Computed values

As measured, CdSnP2 (I-42d) has a band gap of 1.16 eV (chalcopyrite, 300 K, direct, undoped). Within G₀W₀@r²SCAN, plus r²SCAN's shift by spin-orbit coupling, chalcopyrite CdSnP2 (#122) (on the r2SCAN+rVV10 structure) is found to have a calculated band gap of 1.2 eV.

skutterudite CoAs3 (#204) was studied in optB86b-vdW (remark: without LO-TO splitting), where its highest zone-center phonon frequency equals 314 cm-1.

When RbAg2SbS4 (P3221) is measured, a = 6.63, c = 16.7 Å (crystal structure determination). RbAg2SbS4 (P3221) was studied in r²SCAN+D4, where its lattice constant a equals 6.632 Å and its lattice constant c equals 16.660 Å.

NaInO2 (#166) was studied in revTPSS, where its formation energy equals -1.7 eV/atom.

Within mBJ, Mn2ZnAs2 (#164) (on the r2SCAN structure) is found to have a calculated band gap of 0.7 eV.

Experiment gives WB2 (P63/mmc) a = 2.984, c = 13.886 Å (polycrystal, powder XRD). hP12-WB2 (P63/mmc) was studied in HSE06+D3, where its lattice constant a equals 2.976 Å and its lattice constant c equals 13.786 Å.

Within DFT-r2SCAN, LaV2Al20 (Fd-3m) is found to have a formation energy of -0.2 eV/atom.

When Ba2YInSe5 (Cmc21) is measured, the band gap is 2.31 eV (powder, diffuse reflectance). Within B3LYP, Ba2YInSe5 (Cmc21) (on the r2SCAN+rVV10 structure) is found to have a calculated least direct gap of 2.34 eV.

As measured, SrTiO3 (Pm-3m) has a = 3.91 Å (single crystal, 298 K, (110)-oriented substrate, X-ray diffraction). tausonite (SrTiO3) was studied in RPBE, where its lattice constant a equals 3.972 Å.

CoPS3 (#12) was studied in r²SCAN0, where its calculated band gap equals 4.2 eV.

CsBi3Se5 (#62) (on the r2SCAN+rVV10 structure) was studied in r²SCANh, where its calculated band gap equals 1.6 eV.

Measurements on Ti2Ag (I4/mmm) find a formation enthalpy of -6.901 kJ/mol (powder, direct synthesis calorimetry). Within rev-vdW-DF2, Ti2Ag (I4/mmm) is found to have a formation energy of -0.1 eV/atom.